compound & symmetry & case & theory & remark & calculated band gap Eg [eV] & expt. \\
\hline
WGeSi2O8 & Pmmm & - & PBE & - & 0.0 & - \\
Mo2SSe2Te & P3m1 & +1.5% biaxial strain in (0001), no Poisson relaxation & HSE06@PBE & - & 0.8 & - \\
SbNiSe3 & C2/m & at 4.5 GPa & rVV10 & - & 0.0 & - \\
2H-SiC & - & (11-20)-plane biaxial strain: +2% & GW (G₀W₀@PBE) & - & 2.9 & unstrained SiC (2H, P63mc): band gap 3.3 eV (298 K, indirect, approximate) \\
W3MoGeSi7 & Pmm2 & strained +2.25% in shear between [001] and [010] & r2SCAN+rVV10 & - & 0.0 & - \\
CdSnGe2O7 & C2 & +2% uniaxial strain along [100], other dimensions held & PBEsol & - & 1.7 & - \\
InAl3P2As2 & Pmm2 & at 0.5 GPa & HSE06@PBE & - & 1.8 & - \\
SrCaSn2O6 & P4/mmm & - & TASK & - & 2.8 & - \\
BaSrTi2O6 & P4mm & (001)-plane biaxial strain: -1.5% & PBE0 & - & 4.1 & Ba0.5Sr0.5TiO3 (alloy, Pm-3m): optical gap 3.96 eV (film) \\
W3HfSe6Te2 & P3m1 & - & r2SCAN & - & 0.0 & - \\
BaAl4 & I4/mmm & +1.5% uniaxial strain along [001] & r2SCAN & - & 0.0 & - \\
Mg3Zn3SSe5 & Cm & - & HSE06@PBE & - & 2.7 & - \\
CdZnSe2 & R3m & - & HSE06 & - & 1.7 & CdZnSe2 (alloy, F-43m): band gap 2.1 eV (experimental value quoted from Adachi's 2009 compilation) \\
BaSrHfSnO6 & Pmmm & +1.6% strain along [010], no Poisson relaxation & HSE06@PBE & - & 5.1 & - \\
alpha-LiAlO2 & - & (0001)-plane biaxial strain: +1.2% & PBEsol+D3 & - & 6.1 & - \\
HfTi3O8 & C2/m & - & PBE & - & 1.9 & - \\
β-TaNO & P21/c & - & PBEsol & - & 1.9 & band gap 2.4 eV (powder, diffuse reflectance) \\
AuScSe2 & P3m1 & (11-20)-plane biaxial strain: +2.4% & r2SCAN+rVV10 & doubtful: so small a gap may close between the k-points & 0.1 & - \\
Cs2SrV4O12 & P4/mmm & under uniaxial strain of -1.5% in the [001] direction & AM05 & - & 2.6 & - \\
Al2B2N3P & Pmm2 & pressurized to 2 GPa & HSE06@PBE & - & 2.2 & - \\
GaAl2P2As & Cm & (001)-plane biaxial strain: +3% & RPBE & - & 1.2 & - \\
Ga2Al5P2As5 & R3m & -4.5% strain along [1-100], no Poisson relaxation & PBE & - & 0.7 & - \\
Zn4S3Se & P3m1 & (11-20)-plane biaxial strain: +1.5% & GW (G₀W₀@PBEsol) & - & 2.4 & - \\
Sn4Ge3Si5 & Cm & pressurized to 8 GPa & PBEsol & - & 0.0 & - \\
Ni2PCl & P-4m2 & +3% biaxial strain in (001), no Poisson relaxation & WC & - & 0.0 & - \\
TiSnTe4 & P3m1 & pressurized to 1.5 GPa & LDA & - & 0.0 & - \\
AgCu2Sn & Pm & under uniaxial strain of +1.2% in the [001] direction & r2SCAN & - & 0.0 & - \\
Ge2As2Te5 & P-3m1 & +1.5% uniaxial strain along [11-20] & GW (G₀W₀@PBE) & doubtful: the k-points may have missed a band edge, or a crossing of bands & 0.3 & - \\
Ca3PAs & Pmm2 & - & HSE06 & - & 1.9 & - \\
FePt4Co3 & P-4m2 & (001)-plane biaxial strain: +0.75% & PBEsol & - & 0.0 & - \\
ZrTi4N5 & C2/m & under uniaxial strain of -2% in the [010] direction & r2SCAN & - & 0.0 & - \\
Ag2HfWS6 & R3 & - & HSE06@PBE & - & 1.1 & - \\